Simulation summary

[r2SCAN] triclinic PdSc₁₅O₁₆(SeO₃)₈ (P1): mean atomic volume = 13.4 Å³/atom
[r²SCAN+rVV10] Al2Te5 (C2/m): formation energy per atom = -0.38 eV/atom
[r2SCAN] monoclinic calcium beryllium nitride (CaBe₈N₆) (C2/m): bulk modulus B0 = 192 GPa
[r2SCAN] Nb6Ni16Ge3As4 (R-3m), interstitial C: binding energy of a single interstitial C atom = 2.62 eV, partial atomic volume of a single added C atom = 1.0 Å3, net cell magnetic moment change ΔM for one added C atom = 0.00 μB
[r²SCAN+rVV10] PtN2 (Pa-3): mean atomic volume = 9.3 Å³/atom
[r²SCAN+rVV10] orthorhombic Na₂HfGeO₅ (Cmc2₁): bulk modulus B0 = 104 GPa
[G0W0@r²SCAN (with r²SCAN's spin-orbit coupling added)] trigonal lead zirconium titanium oxide (Pb₃Zr₂TiO₉) (P3m1): calculated direct bandgap Eg,dir (G0W0 with SOC) = 4.42 eV, calculated energy of the minimum direct gap above Eg in G₀W₀ with SO coupling = 0.00 eV
[r2SCAN] ScZrRu4Al4 (Cmmm): ρ_calc = 7.17 g/cm³, decomposition energy (negative if stable) = -9 meV per atom, cohesive energy = 5.68 eV/atom, DOS(EF) = 0.39 per eV per atom
[r2SCAN] spinel HgIn₂S₄(210) surface: surface energy = 0.49 J m-2
[LDA] monoclinic yttrium hafnium nitride (Y₄Hf₅N₁₀) (P2/m): mean atomic volume = 13.0 Å³/atom
[r2SCAN] rhombohedral Cu₂SbTe₂(0001) surface (R3̄m), slab: large: F adsorption energy (r2SCAN) = 0.21 eV
[HSE06] cubic Ag₃AsO₄ (P4̄3n): calculated band gap Eg = 1.25 eV [measured: optical gap = 1.55 eV (from a Tauc plot for direct transitions, at an unstated temperature, by diffuse reflectance, on a powder)]
[HSE06+D3] tetragonal Ba₂AsF (I4̄2d): formation energy per atom = -2.17 eV/atom
[r²SCAN+rVV10] monoclinic CsAuTeSe₂ (C2/m): decomposition energy (negative if stable) = 38 meV per atom
[r²SCAN+U] SnGe2O6 (P42/mnm): calculated smallest direct gap = 2.05 eV
[r2SCAN] triclinic thallium hafnium tantalum oxide (TlHf₉TaO₂₁) (P1̄): G = 71 GPa, elastic modulus = 180 GPa